Computed values

CuPt-ordered InGaAs2 (space group R3m), (11-20) surface, 6.3 Å film by DFT (LDA) → ionization potential 5.2 eV
RbF (space group Fm-3m), (001) surface, 13.7 Å film by DFT (LDA) → ionization potential 6.1 eV
Hf3SSe5 (space group Cm), sheet, 2 layers by rev-vdW-DF2 → ionization potential 5.8 eV
wurtzite GaAs (space group P63mc), (11-20) surface, 4.0 Å film by DFT-r2SCAN → ionization potential 5.8 eV [experiment: GaAs (F-43m): ionisation energy = 5.4 eV (clean surface prepared in UHV, approximate)]
Ga3AlP2As2 (space group Cm), (010) surface, 3.9 Å film by DFT-PBEsol → ionization potential 5.5 eV
Ga6Te3SeS2, neutral Te-on-S antisite in a sheet, 36-atom cell by DFT-HSE06 (remark: doubtful) → ionization potential 5.7 eV
GaCuSSe(0 1 0) (space group Cc), 11.7 Å film by DFT (LDA) → ionization potential 5.3 eV
GaInS2 (space group R3m), two-dimensional structure, 2 layers by PBE+D3 (remark: doubtful) → ionization potential 6.3 eV
orthorhombic Sb2Se3, two-dimensional structure, 2 layers by PBE0@PBE → ionization potential 5.7 eV [experiment: Sb2Se3 (orthorhombic, Pbnm setting, Pnma): ionisation energy = 5.13 eV ((100) face, XPS valence band edge and secondary electron cut-off)]
ZnPtO2 (space group P4/nmm), two-dimensional structure, 2 layers by LAK → ionization potential 5.9 eV
Zn3BeS3Se(11-20) (space group P3m1), 3.7 Å film by HSE03 → ionization potential 6.9 eV
ZrSnS4, sheet by DFT-PBEsol → ionization potential 6.6 eV
LiOH (space group P4/nmm), sheet, 1 layer by DFT (LDA) → ionization potential 5.2 eV
2H-WSSe, two-dimensional structure, 3 layers by PBE+D3(BJ) (remark: doubtful) → ionization potential 3.7 eV
WAlGaO6(1 0 0) (space group P-421m), 4.6 Å film by DFT-PBE → ionization potential 7.7 eV
MgCd2Zn3O6 (space group C2), (100) surface, 15.2 Å film by DFT-r2SCAN → ionization potential 5.9 eV